First-principles data

| Compound | Space group | Case | Functional | Result | lab value |
|---|---|---|---|---|---|
| ferroelectric lithium niobate | R3c, No. 161 | - | MN15-L | computed VBM–CBM gap 4.26 eV | band gap 3.97 eV (optical absorption edge) |
| SrCaMgGa | F-43m | - | HSE06 hybrid DFT | elastic stiffness coefficient c44 28.74 GPa; Poisson's ratio (Hill) 0.224; isotropic aggregate VP 4.152 km s⁻¹; transverse acoustic velocity vT in polycrystalline form 2.475 km s⁻¹; Debye temperature ΘD from the average sound velocity 262.9 K | - |
| CaNiSi3 | I4mm, No. 107 | - | MS0 | computed VBM–CBM gap 0.00 eV | - |
| Sr2LaTaO6 | R-3, No. 148 | on the lattice of Ca2LaTaO6 | CAM-B3LYP | lowest optical phonon frequency at Γ (imaginary shown as negative) 17.38 1/cm | - |